crystal, symmetry, experiment, method, remark, compression modulus [GPa]
Y2Pd6In, P-3m1, -, DFT (r2SCAN), -, 122
Rh3CoNi12, P4/mmm, -, PET-OMat-S (machine-learned potential), -, 196
Co4Pt6Ni2CuAu3, P1, -, MACE-MPA-0 (machine-learned potential), -, 205
Cs2RbKCd4P4, C2/m, -, PET-OMat-S (machine-learned potential), -, 26
Pb2CrReO6, Fm-3m, -, MACE-MPA-0 (machine-learned potential), -, 134
zircon-type ScVO4, I4_1/amd, "bulk modulus 178 GPa (zircon, 300 K, high-pressure powder XRD)", DFT (r2SCAN), -, 164
Ba2Pt2Al3, C2/m, -, DFT (r2SCAN), -, 69
Hf3RhPd2Al3, P-62m, -, PET-OMAD-S (machine-learned potential), -, 143
Ta2WCu, P4/mmm, -, EAM (force field), doubtful: it relaxed to a cell whose proportions differ from the given one's by over 8%, 165
Ti4MoWP4, P4/m, -, DFT (r2SCAN), -, 184
HfZrGe, P-62m, -, MACE-MPA-0 (machine-learned potential), -, 134
NaAgC2, P4/mmm, -, DFT (PBEsol), -, 43
Pb5CdS6, C2/m, -, DFT (PBEsol), -, 61
BaPtGaSn2, I4mm, -, DFT (PBEsol), -, 70
Ir4Zn5, I4/mmm, -, PET-OMat-S (machine-learned potential), -, 179
SnSi5C6, R3, -, GFN1-xTB (tight binding), -, 192
RaSnF6, R-3, -, DFT (PBEsol), -, 33
Ba4MnNi3As4N2, P1, -, MACE-MPA-0 (machine-learned potential), -, 44
LaPtNi2Pd2, Cmmm, -, SG4, -, 162
Hf2MoZn2, Cmmm, -, PET-MAD-S 1.6 (machine-learned potential), -, 120
Pd6In5Sn3, Cm, -, PET-OMAD-S (machine-learned potential), -, 95
Zr2CoNi, P2_1/m, -, DFT (PBEsol), -, 154
SrZnSb2, I4/mmm, -, PET-OMat-S (machine-learned potential), -, 36
NiPtAl, Pnma, -, EAM (force field), -, 167
La3PdZn, C2/m, -, DFT (PBEsol), -, 54
ordered Ta0.75Nb0.25Ni, I4mm, -, DFT (PBEsol), -, 226
CsK2Au2, Cmc21, -, PET-MAD-S 1.6 (machine-learned potential), -, 13
Nb2IrSi2, P4/mbm, -, DFT (PBEsol), -, 222
NiAuSn6, C2/m, -, DFT (PBEsol), -, 70
Cu8GaAl2, P-1, -, DFT (PBEsol), doubtful: it relaxed to a cell whose proportions differ from the given one's by over 8%, 149
Ni2MoGe3, Pmc21, -, DFT (PBEsol), -, 173
Mg2MnCdS2Te2, Cm, -, SevenNet-0 (machine-learned potential), -, 43